Computed values

Calculations on Si substituting for Ga (Si_Ga) (3-fold site) in hexagonal Ga5InSrBa4 in P-6m2 (1 in 20) with GGA-PBEsol yield a density of states within about 0.4 eV of the Fermi level of 0.598 states/eV per atom.
Calculations on BaIn3Bi in I4mm with HSE yield a density of states within about 0.2 eV of the Fermi level of 0.343 states/eV per atom.
With HSE, we obtain for As substituting for Ge (site 1 of 3) in La2Ni3AlGe4 in C222 (1 in 12) a density of states within about 0.4 eV of the Fermi level of 0.318 states/eV per atom.
Calculations on Ca substituting for Sr (Ca_Sr) (site 1 of 2) in tetragonal RuZr2Sr3O9 in P4/mmm (1 in 6) with r²SCAN+D3(BJ)-ATM yield a density of states within about 0.4 eV of the Fermi level of 0.131 states/eV per atom, a spin polarisation near the Fermi level of -82.06 %, a net spin moment of the cell of 4.08 μB and a largest spin moment on one atom of 1.264 μB.
Calculations on tetragonal niobium oxide arsenate in P4/n with HSE yield a lattice constant a of 6.609 Å, a lattice constant c of 4.125 Å, a density of 4.568 g/cm³, a mean distance to the nearest neighbour of 1.691 Å and a shortest distance between two atoms of 1.670 Å.
Experimentally, Ta (Im-3m) has a mean surface energy of 2.5 J/m² (solid at melting point). Calculations on the (0001) surface of Ta in P63/mmc (5.0 Å film) with GGA-PBEsol yield a surface energy of 3.62 J/m2.
With GGA-PBEsol, we obtain for Fe substituting for In (next to 4 Bi and 2 Te) in In3BiTe2 in I4/mmm (1 in 15) a density of states within about 0.4 eV of the Fermi level of 0.454 states/eV per atom, a spin polarisation near the Fermi level of -8.32 %, a net spin moment of the cell of 1.323 μB and a largest spin moment on one atom of 1.504 μB.
Calculations on the (100) surface of ZrS in P4/nmm (16.1 Å film) with HSE03 (remark: doubtful: it includes the strain energy of another functional's geometry) yield a surface energy of 1.21 J/m2.
Calculations on the (100) surface plane of tetragonal PdFeP in P4/nmm (5.4 Å film) with r²SCAN yield a net moment of 0.78 μB/atom.
With r²SCAN, we obtain for a neutral Mg vacancy (V_Mg) (next to 2 Ga and 10 Mg) in hexagonal GaCrMg14 in P-6m2 (32-atom cell, from the pure elements) (remark: doubtful) a defect formation energy of 0.99 eV.
Calculations on a slab cut parallel to the (010) plane of calcium zirconium oxide (about 10 Å thick (on the ordered crystal's own axes), with Zn for the outermost Ca) with HSE yield a calculated smallest direct gap of 3.881 eV.
Experimentally, BaGe7P12 (R-3) has a band gap of 1.6 eV (powder, diffuse reflectance). With HSE, we obtain for rhombohedral BaGe7P12 in R-3 a calculated widest gap near the Fermi level of 1.669 eV and a calculated gap between filled and empty levels of 1.669 eV.
With PBEsol+DMFT, we obtain for tetragonal SnCoFe2N in P4/mmm a largest lasting moment of a d shell in the paramagnet of 1.080 μB and a largest instantaneous moment of a d shell of 1.988 μB.
With r²SCAN, we obtain for Mn2AlGaGe2 in Imma an energy of formation of -0.16 eV/atom.
With TM, we obtain for Sc4CS3 in Cmmm (remark: doubtful: it includes the strain energy of another functional's geometry) an energy of formation of -1.76 eV/atom.
With HSE, we obtain for a neutral Fe vacancy (V_Fe) in cubic Ir2FeMg in Fm-3m (32-atom cell) a density of states within about 0.4 eV of the Fermi level of 0.400 states/eV per atom, a spin polarisation near the Fermi level of -5.74 %, a net spin moment of the cell of 30.73 μB and a largest spin moment on one atom of 3.703 μB.